Calculated properties

[r²SCAN] PbHfO3 in Amm2: average volume per atom = 14.2 A^3/atom; vs experiment: PbHfO3 (Pbam): volume = 14.12 Å³/atom (diffraction)
[PET-OMAD-S (machine-learned potential)] Li2TaAsO6 in P4/m: lowest zone-center optical phonon frequency (negative if imaginary) = -219.2 cm⁻¹
[MACE-MPA-0 (machine-learned potential)] Y3ReO8 in Cmcm: formation energy from the elements = -2.98 eV/atom
[PBE] Sn3Se2O4 in C2: d_avg (Sn site to first-shell neighbours) = 1.972 Å
[PBE] Fe8Co5Pd3 in Cmm2: length of lattice vector a = 5.523 Å, length of lattice vector b = 8.410 Å, cell length c = 8.590 Å, crystal density = 8.828 g/cc, ⟨dNN⟩ = 2.444 Å, minimum first-shell coordination distance d_min of Fe = 2.396 Å
[PBEsol] Pt5PdGe2Si in Amm2, (001) plane strained biaxially by +1.6%: N(E) within ~0.2 eV of EF = 0.214 states/eV per atom, E_strained − E_unstrained = 4.015 meV atom⁻¹, ⟨σ∥⟩ (tension positive) = 2.611 GPa
[SCAN] La3Pt2 in R-3: N(E) within ~0.4 eV of EF = 0.898 states/eV per atom
[PBE+U] LaMn2PbO6 in R32: average volume per atom = 12.2 A^3/atom